Simulation summary

Q: What does DFT-PBEsol give for MoCoCu2 in P4mm?
A: The ρ is 9.724 g/cm3, the mean nearest-neighbor separation is 2.485 Å, the a is 2.647 Å, the cell length c is 6.872 Å and the avg. NN distance at the Mo site (14 neighbors) is 2.736 Å.

Q: What does DFT (LDA) give for ScIn2GaN4 in R-3m?
A: The calculated lowest direct band-gap energy E_dir is 1.297 eV.

In experiments on W (Im-3m), the volume is 15.85 Å³/atom (298 K, diffraction).
Q: What does DFT-r2SCAN give for W in Im-3m?
A: The mean atomic volume is 15.9 Å³ per atom.

Task: estimate the DFT-PBEsol result for CaAuSb in F-43m (with the lattice vectors of CaAuBi).
Answer: mean nearest-neighbor separation 2.966 Å and avg. NN distance at the Sb site (4 neighbors) 2.966 Å